Benchmark for Na2Re3S6 (C2/c)

Volume
- calculated, DFT-r2SCAN: 20.19 Å³/atom
- experiment: 19.76 Å³/atom (diffraction)